| Compound | Space group | Case | Functional | Remark | Result | experiment |
|---|---|---|---|---|---|---|
| Ti2NbCN2 | I4/mmm | - | PET-MAD-S 1.6 (machine-learned potential) | - | second-order elastic constant C44 125.6 GPa; isotropic Poisson ratio (VRH) 0.244; v_L (polycrystal) 8.748 km/s; polycrystalline shear wave velocity 5.088 km/s; Debye temperature from elastic constants 775.2 K | - |
| ZnO | F-43m | at 3 GPa | PET-OMAD-S (machine-learned potential) | - | Hill shear modulus 35.88 GPa; Hill-averaged Young's modulus 99.97 GPa; second-order elastic constant C11 179.9 GPa; second-order elastic constant C12 144.1 GPa; second-order elastic constant C44 56.92 GPa; isotropic Poisson ratio (VRH) 0.393 | ZnO (P63mc) at ambient pressure: shear modulus 45.5 GPa (single crystal, 298 K), Young's modulus 116 GPa (ceramic, 298 K, 1.8% porosity), Poisson's ratio 0.35 |
| LiBGeO4 | I-4 | - | PET-OMat-S (machine-learned potential) | - | Tr(κ_L)/3 at 300 K 17.31 W m-1 K-1; lattice thermal conductivity κ_⊥ (normal to c) at 300 K 17.03 W m-1 K-1; c-axis phonon thermal conductivity κ_ph at T = 300 K 17.86 W m-1 K-1; average κ_L at 300 K (isotopically pure) 17.99 W m-1 K-1 | - |
| Cu3Au-type ZrIr3 | - | - | PBEsol | - | DOS within ~0.2 eV of E_F 0.690 states/eV per atom; average band velocity magnitude at E_F 5.218 10⁵ m/s; Hill shear modulus 166.9 GPa; Hill-averaged Young's modulus 422.2 GPa; second-order elastic constant C11 446.0 GPa; second-order elastic constant C12 225.6 GPa | - |
| TiNb2CN2 | I4/mmm | - | LDA | doubtful: it includes the strain energy of another functional's geometry | heat of formation -1.51 eV atom⁻¹ | - |
| ordered Sc0.25In0.25Al0.5N | P4mm | in the ScGaAl2N4 lattice | PBEsol | - | theoretical lowest direct band-gap energy E_dir 0.525 eV | - |
| ZrNCl | R-3m | at 6 GPa | PET-OMat-S+D3(BJ) (machine-learned potential) | - | Tr(κ_L)/3 at 300 K 15.69 W m-1 K-1; lattice thermal conductivity κ_⊥ (normal to c) at 300 K 21.09 W m-1 K-1; c-axis phonon thermal conductivity κ_ph at T = 300 K 4.895 W m-1 K-1; average κ_L at 300 K (isotopically pure) 16.87 W m-1 K-1 | - |
| trimagnesium diarsenide | C2/m | - | PET-OMAD-S (machine-learned potential) | - | V/N 21.0 Å^3/atom | Mg3As2 (Pn-3m): volume 22.70 Å³/atom (diffraction) |
| CSi3 | P3m1 | - | LDA | - | V/N 14.1 Å^3/atom | - |
| TiNbCN | P4/mmm | - | MACE-MPA-0 (machine-learned potential) | - | V/N 10.4 Å^3/atom | - |
| Ruddlesden-Popper dibarium stannate | - | P = 3 GPa | PET-MAD-S 1.6 (machine-learned potential) | - | V/N 16.0 Å^3/atom | Ba2SnO4 (I4/mmm) at ambient pressure: volume 16.17 Å³/atom (diffraction) |
| CsCl-type ruthenium monoaluminide | - | P = 12 GPa | LDA | - | second-order elastic constant C44 163.4 GPa; isotropic Poisson ratio (VRH) 0.291; v_L (polycrystal) 7.404 km/s; polycrystalline shear wave velocity 4.017 km/s; Debye temperature from elastic constants 576.7 K | RuAl (Pm-3m) at ambient pressure: Poisson's ratio 0.28 (polycrystal, experimental column of Table 8) |
| In3W | Fm-3m | - | rSCAN | - | DOS within ~0.4 eV of E_F 0.992 states/eV per atom | - |
| ordered Ga0.5In0.5N | P3m1 | - | PET-OMat-S (machine-learned potential) | - | V/N 13.9 Å^3/atom | - |
| ordered AlP0.5Sb0.5 | P3m1 | - | r²SCAN+D4 | - | V/N 24.5 Å^3/atom | - |
| palladium monosulfide | P63/mmc | - | PBEsol | - | product of resistivity and electron mean free path in the ab plane 22.15 10⁻¹⁶ Ω m²; ρλ along the c-axis 8.545 10⁻¹⁶ Ω m² | - |
| cristobalite-type boron orthophosphate | I-4 | - | PBEsol | - | heat of formation -2.41 eV atom⁻¹ | - |
| zincblende zinc monosulfide | - | P = 6 GPa | WC | - | theoretical band-gap energy 2.35 eV | ZnS (zincblende, F-43m) at ambient pressure: band gap 3.68 eV (300 K) |
| MoRu2Al | Fm-3m | - | PET-OMAD-S (machine-learned potential) | - | v_L (polycrystal) 6.160 km/s; polycrystalline shear wave velocity 3.010 km/s; Debye temperature from elastic constants 419.0 K | - |
| ordered Al0.25Ga0.75Sb | P-43m | - | PET-OMAD-S (machine-learned potential) | - | Hill shear modulus 27.01 GPa; Hill-averaged Young's modulus 68.30 GPa; highest Γ-point phonon frequency of the simulation cell 308.8 1/cm; mixing energy relative to GaSb and AlSb in the F-43m structure 2.856 meV/atom; isotropic Poisson ratio (VRH) 0.265; theoretical Vickers hardness (H_v, empirical model) 4.078 GPa | - |
| InGaAlP3 | P3m1 | +0.8% [0001] uniaxial strain | PBEsol | - | lattice parameter along the a axis 3.945 Å; c-axis lattice parameter 9.801 Å; calculated density 3.827 g/cc; mean distance to the closest neighbouring atom 2.393 Å; minimum first-shell coordination distance d_min of Ga 2.374 Å; maximum first-shell bond length around gallium 2.402 Å | - |
| LiGa2Ge | Fm-3m | - | SCAN | - | DOS within ~0.2 eV of E_F 0.573 states/eV per atom | - |
| YAg2 | I4/mmm | - | PET-OMAD-S (machine-learned potential) | without LO-TO splitting | top zone-centre optical mode 177 1/cm | - |
| rocksalt stannous telluride | - | - | PBEsol | without LO-TO splitting | top zone-centre optical mode 34 1/cm | zone-centre TO phonon 3.2 meV (rock salt, 4 K) |